First-principles data

DFT (r2SCAN) predicts that NaAcS2 [R-3m, #166] has a theoretical band gap of 3.16 eV.
DFT (r2SCAN) predicts that Ba3Ru2O9 [R-3c, #167] has a minimum ħω_p over polarizations of 0.52 eV, a ratio of the second-largest to the largest principal plasma energy of 0.36, an integrated solar absorptance A_sol of an optically flat surface of 77 %, a luminous transmittance in daylight (10 nm film) of 68 %, a plasmonic figure of merit −ε′/ε″ at 633 nm of 0.00 and an optical reflectivity at a wavelength of 633 nm of 22 %.
DFT (r2SCAN) predicts that Pr2HgO2 [I4/mmm] has an E_form of -2.55 eV per atom.
linear response in r2SCAN gives YCuSi2 [Cmcm, #63] a r2SCAN electron-phonon coupling constant λ including any spin-orbit correction of 0.26.
r2SCAN, with independent particles predicts that Ga2Hf5N3 [R-3m, #166] has an extinction coefficient k of the film at 365 nm of 2.69 and a real part of the film's complex refractive index at 365 nm of 1.85.
r2SCAN+rVV10 gives MgCdTe2 [P-4m2, #115] a maximum directional lattice thermal conductivity at 300 K from the Boltzmann transport equation with r2SCAN of 5.51 W/(m K).
r2SCAN+rVV10 gives CuCdAlTe3 [I-42d, #122] a G of 21 GPa and a Young's modulus (Y) of 55 GPa.
Measurements on Cu2MgSiSe4 (Pmn21) find a volume of 21.98 Å³/atom (293 K, diffraction). HSEsol predicts that Cu2MgSiSe4 [Pmn21, #31] has a volume per atom of 21.6 Å³ per atom.
DFT (r2SCAN) gives MnNi4Al3 [R-3m] a volume per atom of 11.8 Å³ per atom.
DFT (r2SCAN) predicts that the (131) surface of FeCoB [Fmmm] has a vacuum work function of 4.94 eV.
DFT (r2SCAN) predicts that TiSnS2 [R-3m, #166] has a compression modulus of 64 GPa.
In experiments on CdP4 (P21/c), the density is 3.9 g/cm³ (monoclinic). DFT (r2SCAN) gives CdP4 [P21/c, #14] a ρ_calc of 3.79 g/cc and a cohesive energy per atom of 3.06 eV per atom.
r2SCAN+rVV10 predicts that the GeSiS4(100) surface [I-4, #82] has an ionization energy of 6.36 eV.
DFT (r2SCAN) predicts that HfTi3N4 [Cmmm, #65] has a minimum ħω_p over polarizations of 6.78 eV, a ratio of the second-largest to the largest principal plasma energy of 0.98, an integrated solar absorptance A_sol of an optically flat surface of 22 %, a luminous transmittance in daylight (10 nm film) of 70 %, a plasmonic figure of merit −ε′/ε″ at 633 nm of 3.71 and an optical reflectivity at a wavelength of 633 nm of 86 %.
DFT (r2SCAN) predicts that HfSi2O6 [P42/mnm, #136] has an E_form of -3.00 eV per atom.
DFT (r2SCAN) gives Co3Ir [Pm-3m, #221] an E_form of 0.02 eV per atom.
DFT (r2SCAN) predicts that SrFe4Sb12 [Im-3] (no spin) has a ρ_calc of 7.67 g/cc, a cohesive energy per atom of 3.06 eV per atom and a total DOS at the Fermi energy of 1.245 per eV per atom.
r2SCAN+rVV10 predicts that Ca2Sn3O8 [C2/m, #12] (no spin) has an E_form of -2.40 eV per atom.
r2SCAN+rVV10 gives GeAsTe2 [P4/mmm, #123] an E_form of 0.07 eV per atom.
derived from AMSET without the carriers' screening of phonons (r2SCAN's bands fitted to HSE06's, with spin-orbit coupling), and from the phonons' Boltzmann equation (r2SCAN) gives BaBAsO5 [P3121, #152] a maximum n-type thermoelectric figure of merit at 900 K (κL scaled from 300 K) of 0.191.
r2SCAN+rVV10 gives the Zr3SnO8(110) surface [I-42m, #121] an E_surf of 1.91 J/m^2.
an optimally tuned hybrid (PBE-based, with a spin-orbit correction) gives Mg6Ge2Si [Immm, #71] a theoretical optimally tuned hybrid-functional separation between the lowest direct gap and the fundamental gap of 0.31 eV.
DFT (r2SCAN) gives Y3P2Se [C2/m, #12] a G of 61 GPa and a Young's modulus (Y) of 149 GPa.
the Boltzmann equation for a metal (on r2SCAN's electron-phonon coupling, with PBEsol's spin-orbit correction) gives Pd8In2Po [P4/mmm, #123] an electron MFP at 300 K (r²SCAN, incl. SOC correction if any) of 15.3 nm, a phonon-limited electrical resistivity at 300 K of 26.89 μΩ-cm, a ρ(300 K) for 8 nm × 8 nm wire (r2SCAN, SOC-corrected where applicable) of 70.8 μΩ-cm, an electron transport relaxation time τtr at 300 K (Drude model, r2SCAN, incl. any SOC correction) of 25.0 fs, a r2SCAN electrical resistivity anisotropy ratio (max/min, including any SOC correction) of 1.04 and a r2SCAN electron-phonon resistivity at 300 K in the lowest-resistivity direction, including any SOC correction of 26.25 μΩ-cm.